Q: What does DFT-PBE give for L10 PtZn (remark: without LO-TO splitting)?
A: The ω_max(Γ) is 190 cm^-1.

Q: What does DFT-PBE give for tetragonal Zn3S2Te (space group I-4m2) (under biaxial strain of -4.5% in the (001) plane) (remark: without LO-TO splitting)?
A: The ω_max(Γ) is 314 cm^-1.

Task: estimate the PET-MAD-S 1.6 (machine-learned potential) result for Sn3P4 (space group P63/m) (remark: without LO-TO splitting).
Answer: ω_max(Γ) 381 cm^-1

Task: estimate the DFT-PBEsol result for tetragonal Zn3S2Se (space group I-4m2) (under biaxial strain of -1% in the (001) plane) (remark: without LO-TO splitting).
Answer: ω_max(Γ) 326 cm^-1

Task: estimate the Stillinger-Weber (force field) result for rhombohedral Cd7S5Se2 (space group R3m) (remark: without LO-TO splitting).
Answer: ω_max(Γ) 377 cm^-1

Experimentally, Ge (P63/mmc) has a highest zone-centre phonon of 299 cm⁻¹ (4-layer polytype, powder, Raman).
Q: What does DFT (LDA) give for hexagonal-diamond Ge (space group P63/mmc) (remark: without LO-TO splitting)?
A: The ω_max(Γ) is 297 cm^-1.

In the lab, CdS (F-43m) shows a highest zone-centre phonon of 246 cm⁻¹ (film, 4.1 nm, 100 K, in situ resonant Raman).
Task: estimate the Stillinger-Weber (force field) result for greenockite (CdS) (uniaxial strain ε = +3% along [11-20]) (remark: without LO-TO splitting).
Answer: ω_max(Γ) 379 cm^-1

Q: What does PET-OMAD-S+D3(BJ) (machine-learned potential) give for rhombohedral LaGaO3 (space group R-3c) (under biaxial strain of -1.2% in the (0001) plane) (remark: without LO-TO splitting)?
A: The ω_max(Γ) is 719 cm^-1.